Calculated properties

Formula & Symmetry & measured & Method & Heat of formation [eV atom⁻¹] \\
\hline
C1 Ta1 & P6$_3$/mmc, No. 194 & C1 Ta1 (Fm-3m): formation enthalpy -144.1 kJ/mol (compiled thermochemical value) & r2SCAN meta-GGA & -0.64 \\